According to GW (G0W0 from PBE), epsilon-FeSi (at p = 12 GPa) (remark: doubtful) has a computed energy band gap of 0.25 eV. In experiments on FeSi (cubic, P213) at ambient pressure, the band gap is 0.06 eV (approximate, below 100 K; gap closes at higher temperature). According to DFT-LDA, CaAg2AlSe4 in I222 (on the lattice of BaAg2AlSe4) has a density of electronic states g(E) within roughly 0.2 eV on either side of the Fermi level of 0.329 states/eV per atom. At the DFT-LDA level, U4Ir4TlIn in P4/m (+2.25% biaxial strain in the (001) plane) shows a computed energy band gap of 0.00 eV. According to GGA-PBEsol, CuBC4N4 in P-43m, No. 215 ((110) in-plane biaxial strain of +1%) has a computed energy band gap of 3.26 eV. According to r²SCAN, PbSnHgTe3 (lead tin mercury telluride) in Imm2, No. 44 has a mean atomic volume of 31.7 Å^3/atom. At the PET-OMAD-S (machine-learned potential) level, Cs3Rb2AuSbAs in R3m shows an elastic stiffness constant C44 of 5.30 GPa, a Poisson's ratio (Voigt–Reuss–Hill average) of 0.287, a polycrystalline P-wave velocity of 2.283 km/s, a transverse sound velocity v_t of the polycrystalline aggregate of 1.247 km/s and an elastic Debye temperature θ_D of 122.3 K. According to GGA-PBEsol, TiGeO4 in I-4, No. 82 has a mean atomic volume of 20.7 Å^3/atom. At the DFT-LDA level, Pb in I4/mmm shows a bulk modulus B of 53 GPa. Experimentally, Pb (Fm-3m) has a bulk modulus of 45.8 GPa. According to rSCAN, ordered Ba0.8Ca0.2O in I4/m, No. 87 has a hole conductivity effective mass (directional harmonic mean) of 0.967 m₀. According to WC, A15 Mo3Si in Pm-3n has a density of electronic states g(E) within roughly 0.2 eV on either side of the Fermi level of 0.499 states/eV per atom. At the GGA-PBEsol level, perovskite MgGeO3 shows a mean atomic volume of 9.3 Å^3/atom. Measurements on MgGeO3 (C2/c) find a volume of 10.88 Å³/atom (293 K, diffraction). At the HSE06+D3 level, GaBN2 in P-6m2, No. 187 (at p = 3 GPa) (remark: doubtful) shows a hole conductivity effective mass (directional harmonic mean) of 0.527 m₀.